DFT results

r²SCAN+rVV10 gives the (100) surface of orthorhombic Rb2MgHF3 in Immm (6.1 Å film) an electron affinity of 0.51 eV.
rev-vdW-DF2 predicts that the (11-20) surface of rhombohedral Al3B2As5 in R3m (5.6 Å film) has an electron affinity of 4.18 eV.
DFT (PBEsol) gives the (110) surface of Cs4TlCl5 in I4 (22.7 Å film) an electron affinity of 0.83 eV.
HLE17 predicts that the (100) surface of tetragonal Ag2TeI4 in I4/m (16.0 Å film) has an electron affinity of 6.34 eV.
DFT-LDA gives the (100) surface of monoclinic Ga4Al2AsSb5 in C2 (19.2 Å film) an electron affinity of 4.24 eV.
HSE06 hybrid DFT gives the (11-20) surface of hexagonal strontium telluride (SrTe) in P6_3/mmc (11.5 Å film) an electron affinity of 2.43 eV. When SrTe (Fm-3m) is measured, the electron affinity is 2.4 eV (temperature dependence of conductivity and thermionic emission).
DFT-LDA gives a sheet of AuGaBrI3 in P1 (2 layers) (remark: doubtful) an electron affinity of 4.78 eV.
DFT (PBEsol) gives the (001) surface of orthorhombic SrPtH4 in Immm (7.0 Å film) an electron affinity of 4.06 eV.